Simulation summary

| Crystal | Space group | Functional | Cell volume per atom [Å³/atom] | experiment |
|---|---|---|---|---|
| BiAsTe3 | C2/m | r2SCAN+D4 | 32 | - |
| RbMoO2 | R-3m | r2SCAN+U | 15 | - |
| defect pyrochlore TlTaO3 | - | HSE06 | 15 | - |
| Cs2KP7 | P1 | r2SCAN+rVV10 | 32 | - |
| NiO2 | Pnma | r²SCAN | 9 | - |
| NiMn2Cr3O8 | R-3m | r²SCAN | 10 | - |
| (S4)(PF6)2 | P-1 | r2SCAN+D4 | 14 | - |
| Sr6Ni2Sn | Immm | r²SCAN | 35 | - |
| Na2LiCuS2 | P-42m | r2SCAN+rVV10 | 18 | - |
| TlYI4 | P21/c | r²SCAN | 44 | - |
| Rb2LiTaO4 | Cmc21 | r2SCAN+rVV10 | 18 | - |
| LuAgGa | P-62m | r²SCAN | 20 | - |
| Ag2Te | P21/m | PBE | 61 | Ag2Te (P21/c): volume 22.58 Å³/atom (295 K, diffraction) |
| NaMnB2O5 | P-1 | r2SCAN+U | 10 | - |
| elpasolite Cs2LiCeBr6 | - | r²SCAN | 36 | - |
| CuCrO2 | R-3m | r2SCAN+U | 11 | volume 10.91 Å³/atom (diffraction) |
| Cs2Li2TiTe4 | Ibam | PBE | 37 | - |
| Li3ZnAlS4 | P21 | r2SCANh | 18 | - |
| chalcopyrite ZnSnN2 | I-42d | r²SCAN | 13 | - |
| MnSiO2(OH)2 | P42cm | PBE | 11 | - |
| La3WN5 | I4/mcm | r²SCAN | 16 | - |
| vacancy-ordered double perovskite Cs2TiBr6 | - | r²SCAN | 35 | - |
| MnRhAl2 | I4/mmm | r²SCAN | 14 | - |
| ZnTaO3F | P21 | r2SCAN+rVV10 | 12 | - |
| MgIn | R-3m | r²SCAN | 23 | MgIn (P4/mmm): volume 23.03 Å³/atom (diffraction) |
| alpha-PdBi2 | C2/m | r2SCAN+rVV10 | 25 | volume 24.95 Å³/atom (diffraction) |
| SrFe2As2 | I4/mmm | PBE | 19 | volume 19.04 Å³/atom (diffraction) |
| Li7NdC2 | P4/mmm | r2SCAN+rVV10 | 18 | - |
| Ga4SeS5 | Pmm2 | r2SCAN+rVV10 | 22 | - |
| NaPS3 | Cm | HSE06 | 23 | - |
| Rb2FeO3 | C2/c | r2SCAN+U | 17 | - |
| Na2MgNi6O14 | C2 | r2SCAN+rVV10 | 10 | - |